Simulation summary

Calculations on Zn₄MgTe₅ (I4̄m2) with r²SCAN+rVV10 yield a ΔHf of -0.62 eV per atom.
With DFT (r2SCAN), we obtain for PtGd₂BaO₅ (P4/mbm) a ΔHf of -2.91 eV per atom.
With DFT (r2SCAN), we obtain for SmPt3Cu2 (P6/mmm) a ΔHf of -0.70 eV per atom.
Calculations on SrHfO3 (Pnma) with DFT (r2SCAN) yield a ΔHf of -3.65 eV per atom. When SrHfO3 (Pnma) is measured, the formation enthalpy is -1784 kJ/mol (298 K, Kubaschewski's thermochemical tables).
Calculations on IrK₃O₄ (P2/c) with DFT (r2SCAN) yield a ΔHf of -1.31 eV per atom.
Calculations on Ba4Ga2O7 (P21/c) with DFT (r2SCAN) yield a ΔHf of -2.66 eV per atom.
Calculations on UNiOs2 (P4/mmm) with DFT (r2SCAN) yield a ΔHf of -0.19 eV per atom.
Calculations on potassium chromium trifluoride (I4/mcm) with r²SCAN+U yield a ΔHf of -2.87 eV per atom.
With HSEsol, we obtain for Mg8Sn8Sb15F (C2) a ΔHf of -0.29 eV per atom.
With r²SCAN+rVV10, we obtain for Y3AlN2 (P63/mmc) a ΔHf of -1.41 eV per atom.
Calculations on IrErP (Pnma) with DFT (r2SCAN) yield a ΔHf of -1.28 eV per atom.
Calculations on ReU₂ (C2/m) (non-spin-polarized) with DFT (r2SCAN) yield a ΔHf of -0.03 eV per atom.
Calculations on RhGa₇Cu₈O₁₆ (C2/m) with r²SCANh yield a ΔHf of -1.47 eV per atom.
Calculations on Bi₄Sc₅Se (I4/mmm) with r²SCAN+rVV10 yield a ΔHf of -1.02 eV per atom.
Calculations on SnCdSbAs (Cc) with r²SCAN+rVV10 yield a ΔHf of -0.11 eV per atom.
Calculations on manganous nitrate (Pa3̄) with r²SCAN+U yield a ΔHf of -0.80 eV per atom. Measurements on Mn(NO3)2 (orthorhombic) find a formation enthalpy of -576.3 kJ/mol, or -0.6637 eV/atom.
Calculations on CuNa₄TeO₆ (P2/c) with DFT (r2SCAN) yield a ΔHf of -1.54 eV per atom.
Calculations on Hg₄GeS₆ (Cc) with hybrid DFT (HSE06) yield a ΔHf of -0.27 eV per atom.
With DFT (r2SCAN), we obtain for FeMnB₃ (Cmcm) a ΔHf of -0.29 eV per atom.
With r²SCAN+rVV10, we obtain for GaSc₃O (Pm3̄m) a ΔHf of -1.68 eV per atom.
Calculations on VZr₂₇Te₂₆ (P6̄m2) with DFT-PBEsol yield a ΔHf of -0.89 eV per atom.
With DFT (r2SCAN), we obtain for full-Heusler AlFeCo₂ a ΔHf of -0.39 eV per atom. Experimentally, AlFeCo2 (alloy, Pm-3m) has a formation enthalpy of -90 kJ/mol (298 K, high-temperature direct synthesis calorimetry).
With r²SCANh, we obtain for Zn₈Ge₈Te₇SeO₄₈ (P312) a ΔHf of -1.41 eV per atom.
With DFT (r2SCAN), we obtain for Cu₂SrGeS₄ (P3₂21) a ΔHf of -0.94 eV per atom.